Computed values

Calculations on B11 AuTi with PBEsol yield a unit-cell parameter a of 3.307 Å and a unit-cell parameter c of 6.010 Å. In experiments on it, a = 3.335, c = 6.028 Å. Calculations on O₂/a-Si₃N₄ (4.3 NH₂ nm⁻², 4.3 NH nm⁻²) (0.86 intact molecules per nm²) with rev-vdW-DF2//r²SCAN+rVV10 (remark: not checked against measurements; one small patch, and a learned potential made the glass; the surface is metastable, as it has a lower form; at best metastable, as a reacted form is lower in r2SCAN+rVV10) yield an E_ads (negative for stable adsorption) of -0.16 eV. Calculations on the band of the symmetric N-C stretch of CH3 bonded to N (mixed with the rock of CH3 bonded to N; one mode per cell) at the reacting site after the step Ge-H* + SiMe3(NMe2) → Ge-NMe2* + SiHMe3 on Ge(100)-(2×1), with one H on each dimer atom (1.3 nm² cell) with PBEsol (remark: not checked against measurements; the product may have lower forms; rough, from few k-points) yield an in-plane IR intensity per cell (x + y) of 92 km/mol. Calculations on the gas-phase dissociative ionization e⁻ + GaO → Ga + O⁺ + 2 e⁻ with ωB97M-V//ωB97X-D3(BJ) (remark: not checked against measurements) yield an Eth (thermochemical, 0 K) of 17.81 eV. Calculations on aqueous acid attack by H₃O⁺ on cluster-modeled SiO₂ (Si(OH)₂F-OSiH₃) with hydrolytic Si-O bond rupture (no further explicit waters, etchant at 1 mol/L, associative path) with PBE0-D3(BJ)/SMD//B3LYP-D4 (remark: this method missed its lab check; with so few waters the separated reactants lie too high, so the etchant seems too reactive) yield a reactant-complex free energy at 25 °C, referenced to the free reactants of -0.1 kJ mol⁻¹, a first transition-state free energy with respect to infinitely separated reactants (silicon–oxygen bond formation and hydrogen transfer, 25 °C) of 84.6 kJ mol⁻¹, a free energy of the adduct intermediate relative to the isolated reactants at 25 °C of 55.4 kJ mol⁻¹, a ΔG‡(TS2) with respect to the separated reactants for Si–O bond scission at 25 °C of 81.5 kJ mol⁻¹ and a Gibbs energy ΔG of the post-reactive complex relative to the reactants at infinite separation (25 °C) of 36.4 kJ mol⁻¹. Calculations on the etch reaction MgCl2(s) + en(g) → MgCl2(en)(g) (en = ethylenediamine) of bulk MgCl2 (R-3m) with HSE06-D3(BJ)//r²SCAN+rVV10 (remark: only r2SCAN+rVV10 has a lab check's verdict) yield an energy change of the overall reaction per etched atom of 0.51 eV. With HSE06-D3(BJ)//r²SCAN+rVV10, we obtain for the reaction Ni* + Cl* + CH3COOH(g) → Ni(CH3COO)* + HCl(g) at a top Ni atom (originally bonded to 5 Cl) on (101̄4) NiCl₂ surface (1.44 nm² slab cell) (remark: not checked against measurements) a ligand uptake energy (negative = exothermic) of 0.38 eV. Calculations on the Br-loss channel forming CHClI⁻ in DEA to gaseous CHClBrI with B2GP-PLYP-D3(BJ)//ωB97X-D3(BJ) (remark: not checked against measurements) yield an Eth (thermochemical, 0 K) of 0.88 eV. Calculations on interstitial silicon in dizirconium silicide (Zr₂Si) (#140) with r2SCAN (remark: not checked against measurements) yield an effective energy of formation of the defect at 300 °C, stoichiometric crystal of 3.95 eV. Calculations on freestanding 1T-PtSe₂ monolayer with one Hf adatom with dielectric-dependent range-separated hybrid r²SCAN yield an equilibrium charge state at midgap of 0.00 e, a most positive stable charge state of 1 e and a lower limit of the stable charge-state range of -1 e. Calculations on SiHCl3 adsorbed on a-Al₂O₃ with a surface OH coverage of 7.2 per nm² (in-plane cell area 1.11 nm²) with r²SCAN+rVV10 (remark: includes a surface proton's move; one patch of a glass that a learned potential made; the slab has a lower form) yield a dipole moment change per cell upon adsorption (positive end outward = positive) of -0.37 e Å, a zero-point correction to the adsorption energy, ΔE_ZPE of 0.08 eV and a harmonic-limit adsorption entropy at 250 °C, 1 bar of -182 J/(mol K). Calculations on an In atom (with a share of the trapped electrons; neighbours O at 2.15, 2.15, 2.28 and 2.35 Å; nearest metal In at 2.94 Å; 2.03 Å from the defect) at an O vacancy (charge 0; the missing O was bonded to 2 In and 2 Ga; nearest metals In at 2.0 Å, In at 2.0 Å, Ga at 2.1 Å, Ga at 2.5 Å and Ga at 3.1 Å) in amorphous indium gallium oxide with an atomic In:Ga ratio of 1:5 with HSE06 ΔSCF on r²SCAN geometries (remark: not checked against measurements; a learned potential made the glass) yield an In 3d chemical shift in binding energy, referenced to the average of all In sites in the defect-free film of -0.49 eV. With r²SCAN+rVV10, we obtain for the reaction O(surface) + Br2(g) → 2 Br(surface) + 1/2 O2(g) on initially clean monoclinic HfO₂(1̄11) with 0.8 × 10¹⁴ O atoms per cm² replaced, each by 2 Br atoms (1.31 nm² slab cell) (remark: not checked against measurements) an average reaction energy from zero to this coverage of -1.05 eV. With LAK on r²SCAN geometries, we obtain for an O atom (bonded to 1 Ga and 3 Zn; 2.92 Å from the defect) at interstitial H (charge +1; as a hydroxyl; nearest metals Zn at 2.6 Å, Zn at 2.6 Å, In at 2.6 Å, Zn at 2.8 Å and Zn at 2.8 Å) in amorphous 5:1:6 indium-gallium-zinc oxide (remark: such values missed their lab check; a learned potential made the glass; includes a lasting rearrangement of the glass) a nuclear quadrupole coupling constant C_Q of ¹⁷O of -2.59 MHz. Calculations on H atoms randomly occupying interstitial sites in elemental tantalum (Ta) (#229) (c = 12.0/100 per lattice site) with r²SCAN on PBEsol geometries yield a N(EF) of 0.99 states/(eV atom). With RPBE + transition-state theory with r²SCAN vibrations, we obtain for Ni(ads) on the MnP-type NiSi(011) surface (Si termination) (non-reconstructed surface, lowest-γ termination) (remark: the same calculation in r2SCAN missed its lab check on pure metals' adatoms) a log10 of the defect diffusivity along [100] in cm²/s at 300 °C of -8.6, a log10(δD_s / cm³ s⁻¹) at 100 °C along [100], stoichiometric crystal of -33.8, a log10(δD_s / cm³ s⁻¹) at 300 °C along [100], stoichiometric crystal of -25.3 and a log10(δD_s / cm³ s⁻¹) at 400 °C along [100], stoichiometric crystal of -23.0. With r²SCAN+rVV10, we obtain for bare Al(100) following chlorine adsorption, 6.3 × 10¹⁴ cm⁻² Cl added (1.27 nm² slab cell) (remark: a rebuilt layer, which a real surface needn't reach) a ⟨q_Bader⟩ before modification, surface Al sites taking up 1 added Cl of 0.00 e, a mean interatomic distance, prior to modification, along the Al–Al back bonds that stay intact, for surface Al binding 1 added Cl of 2.843 Å and an average backbond length to Al after the modification for surface Al bound to 1 of the added Cl (intact backbonds only) of 2.829 Å. Calculations on gaseous InMe(O2CH) (name: (formato)(methyl)indium) with B2GP-PLYP-D3(BJ)//ωB97X-D3(BJ) (remark: not checked against measurements) yield an IE_v of 7.80 eV, an ionization energy (adiabatic) of 6.75 eV, a vertical EA of 1.40 eV, an adiabatic electron affinity (AEA) of 1.92 eV and a vertical electron detachment energy of the anion of 2.33 eV. Calculations on the etch step (*Si)SiCl3 + Cl(g) → *Si• + SiCl4(g) (Cl• breaking the last Si-Si back bond; once the site has reacted with 2 HCl) on H-terminated Si(100)-(2×1), one H per dimer atom (1.18 nm² slab cell) with HSE06-D3(BJ)//r²SCAN+rVV10 (remark: not checked against measurements; its electronic state is in doubt) yield a product desorption energy of 0.52 eV. Calculations on the reaction of adsorbed cyclo[C(CHCH₃)CHCHCHCH] with adsorbed O to adsorbed cyclo[C(CHCH₂)CHCHCHCH] and OH on Ru(0001) with RPBE//rev-vdW-DF2 yield an activation energy Ea (reference: reactants adsorbed separately) of 1.60 eV. With HSE06 on r²SCAN+rVV10 geometries, we obtain for polar orthorhombic (Pca21) Hf₀.₅Zr₀.₅O₂ with Al on 6.25% of the cation sites and compensating vacancies on 1.56% of the O sites (in-plane lattice fixed to the polar phase's (001) plane at -2% biaxial strain, most stable orientation of this phase, one Hf₁₅Zr₁₅Al₂O₆₃ special quasirandom structure) (remark: not checked against measurements) an E_HOMO − E_HOMO(polar Pca2_1 film), anion-aligned of -0.10 eV and a ΔE_CBM vs polar Pca21 film (anion alignment) of -0.21 eV. With optB88-vdW//rev-vdW-DF2, we obtain for the step in which adsorbed TiI₄ and adsorbed AlI₂ react to give adsorbed AlI₃ and adsorbed TiI₃ on Al-terminated Al₃Ti(110) (remark: the same calculation in rev-vdW-DF2 missed its lab check; close to its periodic image, so may depend on the cell's size; further bonds break past the saddle) an activation energy Ea (reference: reactants adsorbed separately) of 0.24 eV. With r2SCAN, we obtain for the Σ3 (44-5)/(-2-27)[1-10] asymmetric tilt grain boundary in fcc Ir a r_max of interstitial sites (site centre to nearest nucleus) of 2.13 Å. Calculations on an O atom (bonded to 2 Ga and 1 Zn; 2.67 Å from the defect) at an O vacancy holding one H (charge -1; as H on metal; the missing O was bonded to 1 Ga and 2 Zn; nearest metals Ga at 1.6 Å, Zn at 2.4 Å, Zn at 2.8 Å, Zn at 3.3 Å and Ga at 3.3 Å) in InGaZnO₄ (amorphous, low density, 5.53 g/cm³) with r2SCAN (remark: not checked against measurements; a learned potential made the glass; metals trap two of the electrons, and in HSE06 such forms are almost never as stable as charge +1; without the cell's charged background, about 0.2 eV higher per unit of positive charge; with the core hole its sign may differ) yield an initial-state chemical shift of the O 1s binding energy from its mean in the defect-free film of 0.41 eV and an initial-state O 1s core-level binding energy shift relative to the same atom in the defect-free structure of 0.01 eV. Calculations on a Zn atom (bonded to 4 O; 3.50 Å from the defect) at an O vacancy (charge 0; the missing O was bonded to 4 Zn; nearest metals Zn at 1.7 Å, Zn at 1.9 Å, Zn at 2.1 Å, Zn at 2.8 Å and Zn at 2.9 Å) in amorphous indium zinc oxide with an atomic In:Zn ratio of 1:5 with r2SCAN (remark: such values missed their lab check; a learned potential made the glass; it may ionize in a larger cell) yield a C_Q(⁶⁷Zn) of -20.4 MHz and a η (EFG) of 0.48. With scalar-relativistic CCSD(T), we obtain for an isolated neutral Cu–Hf atom pair (lowest-lying state found, measured from the free-atom dissociation limit) (remark: not checked against measurements; lacks spin-orbit coupling, which matters here) a V(r = 1.3 Å) of 32.24 eV, a V(r = 1.4 Å) of 19.76 eV, a V(r = 1.5 Å) of 12.08 eV, a V(r = 1.6 Å) of 7.284 eV, a V(r = 1.8 Å) of 2.268 eV and a V(r = 2.2 Å) of -1.208 eV. Calculations on the reaction AlH(CH3)2Br* + ScBr2* → AlH(CH3)Br* + Sc(CH3)Br2* on Al/Sc-terminated Al3Sc(111) with optB88-vdW//rev-vdW-DF2 (remark: this method puts whole depositions too far uphill) yield a ΔE of reaction with adsorbates at infinite separation of -0.09 eV. Calculations on an isolated neutral As–Zr atom pair (lowest-lying state found, measured from the free-atom dissociation limit) with scalar-relativistic MP2 (remark: not checked against measurements) yield a V(r = 1.5 Å) of 18.01 eV, a V(r = 1.6 Å) of 10.55 eV, a V(r = 1.8 Å) of 1.489 eV, a V(r = 2 Å) of -2.186 eV and a V(r = 2.2 Å) of -2.877 eV. With PBE0-D3(BJ)/SMD//B3LYP-D4, we obtain for aqueous-phase Si–H scission by OH⁻ in the SiH(SiH₃)₂-H cluster model of Si (explicit solvation by 4 further H2O, 1 mol dm⁻³ etchant, by an associative mechanism) (remark: this method missed its lab check; in ωB97M-V/SMD it lies below a neighboring minimum, so is no barrier from that side) a ΔG(separated reactants → H-transfer TS3) at 25 °C of 51.2 kJ mol⁻¹. With optB88-vdW//rev-vdW-DF2, we obtain for the reaction AlH(iPr-amd)* → AlH* + iPr-amd* on Cu(111) (iPr-amd: N,N'-diisopropylacetamidinate) (remark: the same calculation in rev-vdW-DF2 missed its lab check; DFT didn't follow the whole path) an activation energy from the adsorbed reactant of 1.59 eV. With PBEsol ΔSCF on r²SCAN+rVV10 geometries, we obtain for a surface Si atom (bonded to 3 O, and to C of the adsorbate; 1.9 Å below the adsorbate-free surface's top heavy atom) beside reacted C2H4 (turned into C3H7 (with CH3 from the slab, on Si)) on amorphous SiO2 with 4.1 Si-CH3 per nm² (coverage 0.69 per nm²) (remark: its lab check passed, but had no case like this; one small patch, and a learned potential made the glass; other products may be lower) a binding energy Eb of the silicon 2p3/2 level with respect to the vacuum level of the surface without adsorbates (calibrated to one measured line) of 107.16 eV and a binding energy offset of the silicon 2p3/2 photoemission peak from the substrate's own peak of -0.67 eV. Calculations on WSi2 (I4/mmm) (C11b structure, in biaxial tension in (001), equal strains in the plane, free along its normal) with r2SCAN yield a smallest elastic wave modulus when biaxially strained by 8% of 111.2 GPa and a smallest elastic wave modulus when biaxially strained by 12% of 70.3 GPa.